Computed values

BiYO₃ in R3c was studied in HSE06 hybrid DFT, where its calculated Eg (direct) equals 4.52 eV. Experimentally, BiYO3 (defective fluorite-type cubic, Fm-3m) has a smallest direct gap of 3.6 eV (film, spectroscopic ellipsometry and optical transmission). ZnCu₂Mg₆ in Immm was studied in r2SCAN meta-GGA, where its shear modulus of elasticity equals 23 GPa and its modulus of elasticity equals 59 GPa. PtNiO₄ in I4₁md was studied in r²SCAN+U, where its shear modulus of elasticity equals 80 GPa and its modulus of elasticity equals 212 GPa. Within r2SCAN meta-GGA, HfTiTa2Re4 in P4/mmm is found to have a calculated bandgap energy of 0.00 eV.